{"compound": "LaCaNaH6", "space_group": "P3", "method": "HISS", "remark": "doubtful", "electron effective mass m* [m0]": 1.06}
{"compound": "RuLaBa2O6", "space_group": "R-3", "system": "-2% uniaxial strain parallel to [11-20]", "method": "PBEsol", "remark": "not the ground state", "maximum local spin moment [μ_B]": 1.664, "E_strain [meV per atom]": 0.042, "uniaxial stress (+ tensile, − compressive) [GPa]": -0.505, "experiment": "unstrained RuLaBa2O6 (P-1): ordered moment 1.96 μB (powder, for Ru, neutron diffraction)"}
{"compound": "Al3CuNbTa", "space_group": "R3m", "system": "+2% uniaxial strain parallel to [1-100]", "method": "PBEsol", "wavenumber of the lowest-lying optical phonon at the Brillouin zone centre (negative if imaginary) [cm^-1]": 113.3}
{"compound": "Y2LaO4I", "space_group": "P4/mmm", "system": "at the lattice parameters of LaSb2O4I", "method": "HSE06", "wavenumber of the lowest-lying optical phonon at the Brillouin zone centre (negative if imaginary) [cm^-1]": 11.99}